First-principles data

Crystal, Symmetry, Case, measured, Theory, Remark, Result
Mg3ZnO4, I-42m, -, -, LDA, -, computed minimum direct band gap 2.871 eV
GaAgSe2O8, "C2/m, monoclinic", -2% biaxial strain parallel to (001), -, HSE06, -, computed minimum direct band gap 3.537 eV
WO3 (tungstia), "Pbcn, orthorhombic", -0.5% [100] uniaxial strain, "unstrained WO3 (P21/c): smallest direct gap 3.5 eV (direct optical gap, photoelectrochemical)", HSE06, -, computed minimum direct band gap 2.683 eV; elastic strain energy -0.056 meV atom⁻¹; applied uniaxial stress (σ > 0 for tension) 0.972 GPa
MgHg2Se3, P63mc, on the lattice of MgCd2Se3, -, GW (G0W0 from r2SCAN), -, computed minimum direct band gap 0.557 eV
GaBiAg2Se4, "I-4, tetragonal", at the lattice parameters of Ag2InGaSe4, -, r2SCAN, -, computed minimum direct band gap 1.693 eV
CdTiO3, Cmc21, -, "CdTiO3 (Pnma): band gap 2.8 eV (powder, diffuse reflectance)", HSE06, -, computed minimum direct band gap 3.742 eV
RbNaMgSe2, I-4m2, on the lattice of RbNaCdSe2, -, RS-DDH, -, computed minimum direct band gap 3.639 eV
delta-gallium monoselenide, "P6_3mc, hexagonal", +1% [11-20] uniaxial strain, "GaSe (P63mc): band gap 3.0 eV (film, 2 layers, 77 K, scanning tunnelling spectroscopy)", PBEsol+D3, -, computed minimum direct band gap 0.684 eV
Ge2O3, "R-3, rhombohedral", -, -, HSE06, -, computed minimum direct band gap 4.615 eV
Mg5ZnO6, P-6m2, -, -, DD-r2SCANH, -, computed minimum direct band gap 6.207 eV
wurtzite cadmium(II) selenide, -, -, band gap 1.74 eV (300 K), r2SCANh, -, computed minimum direct band gap 1.633 eV
AuRaSeF, "P4/nmm, tetragonal", -1% biaxial strain parallel to (110), -, HSE06, -, computed minimum direct band gap 1.072 eV; elastic strain energy 0.783 meV atom⁻¹; mean in-plane stress (negative in compression) -0.533 GPa
RbNa2P, R-3m, on the lattice of RbNa2As, -, BEEF-vdW, doubtful: the gap is so narrow that the bands may be crossed or inverted, computed minimum direct band gap 0.082 eV
Sn2PbZnP3Sb, "P1, triclinic", -, -, PBE0, -, computed minimum direct band gap 1.712 eV
Al4P2AsSb, "Amm2, orthorhombic", +0.75% biaxial strain parallel to (001), -, HSE06, -, computed minimum direct band gap 1.286 eV
Al3Ga3P4Sb2, "Pmm2, orthorhombic", -, -, PBEsol, -, computed minimum direct band gap 0.703 eV